Q: What does optB86b-vdW give for ordered WS1.5Se0.5 (P21/m)?
A: The calculated smallest direct gap is 1.336 eV.

Q: What does HSE06@PBE give for the (11-20) facet of NaBiS2 (sodium bismuth sulfide) (R-3m) (t_film = 8.1 Å)?
A: The calculated smallest direct gap is 2.694 eV.
In experiments on NaBiS2 (alloy, Fm-3m), the band gap is 1.4 eV (nanostructure, optical absorption).

Q: What does HSE06@PBE give for a two-dimensional structure of InSe (indium monoselenide) (R3m) (1 ML)?
A: The calculated smallest direct gap is 2.438 eV.
Experimentally, bulk InSe (rhombohedral, R3m) has a smallest direct gap of 1.35 eV.

Task: estimate the PBEsol+D3(BJ) result for a sheet of Bi2Sb4Te9 (Cm) (2 layers).
Answer: calculated smallest direct gap 0.494 eV

Task: estimate the HSE06 result for the (110) facet of KHS (potassium hydrosulfide) (P21/m) (t_film = 9.5 Å).
Answer: calculated smallest direct gap 4.235 eV

Q: What does HSE06@PBE give for the (11-20) facet of BiNaSSe (R3m) (t_film = 6.2 Å)?
A: The calculated smallest direct gap is 1.421 eV.

Task: estimate the PBE result for the (010) facet of ordered InSbSe0.5Te2.5 (Cm) (t_film = 8.5 Å).
Answer: calculated smallest direct gap 1.242 eV

Task: estimate the GLLB-SC result for the (11-20) facet of wurtzite gallium arsenide (t_film = 8.0 Å).
Answer: calculated smallest direct gap 2.559 eV
Measurements on bulk GaAs (F-43m) find a band gap of 1.37 eV (surface-barrier photoresponse).

Q: What does PBE+D3 give for a (11-20) film of CdZn3S4 (about 8 Å thick (on the ordered crystal's own axes), with Te for the outermost S)?
A: The calculated smallest direct gap is 2.262 eV.

Task: estimate the HSE06 result for a two-dimensional structure of 3R-MoSSe (2 monolayers).
Answer: calculated smallest direct gap 1.683 eV

Q: What does HSE06@PBE give for the (001) facet of Na2S (sodium sulfide) (Pnma) (t_film = 8.3 Å)?
A: The calculated smallest direct gap is 2.835 eV.

Q: What does HSE06 give for the (010) surface of TiGeO4 (Cmmm) (16.3 Å film)?
A: The calculated smallest direct gap is 2.569 eV.

Q: What does HSE06@PBE give for AsB2Sb (R3m)?
A: The calculated smallest direct gap is 2.139 eV.

Task: estimate the HSE06 result for the (11-20) surface of GaAlNP (P3m1) (7.0 Å film).
Answer: calculated smallest direct gap 2.029 eV

Task: estimate the revPBE result for the (010) facet of CdNa2Se4Sn (C2/m) (t_film = 8.0 Å).
Answer: calculated smallest direct gap 1.614 eV

Q: What does HSE06@PBE give for a two-dimensional structure of 4H-tin disulfide (P63mc) (3 monolayers)?
A: The calculated smallest direct gap is 2.352 eV.
As measured, bulk SnS2 (CdI2 type (C6), P-3m1) has a smallest direct gap of 2.88 eV (direct transition, optical absorption).

Q: What does rSCAN give for a two-dimensional structure of ordered InSe0.5S0.5 (P-3m1) (1 ML)?
A: The calculated smallest direct gap is 2.246 eV.

Task: estimate the PBE result for the (010) facet of Cd2SeTe2Zn (Imm2) (t_film = 10.9 Å).
Answer: calculated smallest direct gap 1.244 eV

Q: What does PBEsol give for the (11-20) facet of AsGaInN (R3m) (t_film = 7.1 Å)?
A: The calculated smallest direct gap is 0.494 eV.

Task: estimate the LDA result for the (11-20) facet of ordered Mg0.25Zn0.75O (P3m1) (t_film = 6.4 Å).
Answer: calculated smallest direct gap 1.811 eV
In experiments on Mg0.25Zn0.75O (alloy, P63mc), the band gap is 3.83 eV (film, optical absorption).

Task: estimate the PBE0@PBE result for HfSnS4 (I41/a).
Answer: calculated smallest direct gap 1.968 eV

Q: What does HSE06@PBE give for SiO2 (R32)?
A: The calculated smallest direct gap is 7.384 eV.
In experiments on SiO2 (P42/mnm), the optical gap is 8.75 eV (single crystal, 290 K, optical absorption threshold).

Q: What does GLLB-SC give for the (10-10) facet of wurtzite cadmium sulfide (P63mc) (t_film = 7.3 Å)?
A: The calculated smallest direct gap is 3.018 eV.
Experimentally, bulk CdS (hexagonal (wurtzite), P63mc) has a band gap of 2.44 eV (powder, UV-Vis diffuse reflectance).

Q: What does RPBE give for ordered WSe1.5S0.5 (Cm)?
A: The calculated smallest direct gap is 1.314 eV.

Q: What does HSE06@PBE give for a two-dimensional structure of alpha-germanium monosulfide (3 monolayers)?
A: The calculated smallest direct gap is 1.988 eV.
Measurements on bulk GeS (Pnma) find a smallest direct gap of 1.59 eV (single crystal, 295 K, photoreflectance).

Q: What does HSE06 give for the (11-20) facet of IMgPZn (P3m1) (t_film = 8.5 Å)?
A: The calculated smallest direct gap is 2.578 eV.

Q: What does PBE give for AlIn2N3 (Cmc21)?
A: The calculated smallest direct gap is 0.880 eV.

Task: estimate the r2SCAN+D4 result for a sheet of BiSbSeTe2 (C2/m) (2 layers).
Answer: calculated smallest direct gap 0.744 eV

Task: estimate the PBE result for a two-dimensional structure of B2CSe (R3m) (1 ML).
Answer: calculated smallest direct gap 2.884 eV

Q: What does HSE06 give for ordered Hf0.5Ti0.5O2 (I-4m2)?
A: The calculated smallest direct gap is 3.908 eV.

Q: What does HSE06@PBE give for a sheet of WSeTe (P-3m1) (3 layers)?
A: The calculated smallest direct gap is 1.340 eV.

Q: What does WC give for the (11-20) facet of ordered NaTa0.5Nb0.5O3 (R-3) (t_film = 11.1 Å)?
A: The calculated smallest direct gap is 2.717 eV.